intermetallic Zn7Rh2 (P-31m, #162) by DFT-PBEsol (remark: without LO-TO splitting) → highest Γ-point phonon frequency 203 cm-1
RhPt2Si (C2/m) by MACE-MPA-0 (machine-learned potential) (remark: without LO-TO splitting) → highest Γ-point phonon frequency 369 cm-1
Ti2AlSiGe (Imm2, #44) by PET-OMat-S (machine-learned potential) (remark: without LO-TO splitting) → highest Γ-point phonon frequency 432 cm-1
epsilon-titanium monoxide by PET-MAD-S 1.6 (machine-learned potential) (remark: without LO-TO splitting) → highest Γ-point phonon frequency 591 cm-1
Ga2AlB2As5 (R3m, #160) by PET-OMat-S (machine-learned potential) (remark: without LO-TO splitting) → highest Γ-point phonon frequency 645 cm-1
CSi11 (Pmm2) by PET-OMAD-S (machine-learned potential) (remark: without LO-TO splitting) → highest Γ-point phonon frequency 707 cm-1
Ag2HgSiSSe3 (Cm, #8) by PET-MAD-S 1.6 (machine-learned potential) (remark: without LO-TO splitting) → highest Γ-point phonon frequency 478 cm-1
gold iron iodide (AuFeI4) (I-4, #82), lattice parameters set to AgFeI4 values by DFT-PBEsol (remark: without LO-TO splitting) → highest Γ-point phonon frequency 227 cm-1
zinc cadmium mercury selenide (ZnCd2HgSe4) (Pmm2, #25) by DFT-PBEsol (remark: without LO-TO splitting) → highest Γ-point phonon frequency 206 cm-1
zirconium tin oxide (ZrSnO4) (Cmmm, #65), under 2 GPa by rigid-ion Morse (force field) (remark: without LO-TO splitting) → highest Γ-point phonon frequency 908 cm-1
BeCu2SnSeS3 (P1, #1), under 10 GPa by PET-MAD-S 1.6 (machine-learned potential) (remark: without LO-TO splitting) → highest Γ-point phonon frequency 610 cm-1
wurtzite indium phosphide by DFT-PBEsol (remark: without LO-TO splitting) → highest Γ-point phonon frequency 326 cm-1 [experiment: InP (zinc blende, F-43m): highest zone-centre phonon = 302 cm⁻¹ (confocal micro-Raman)]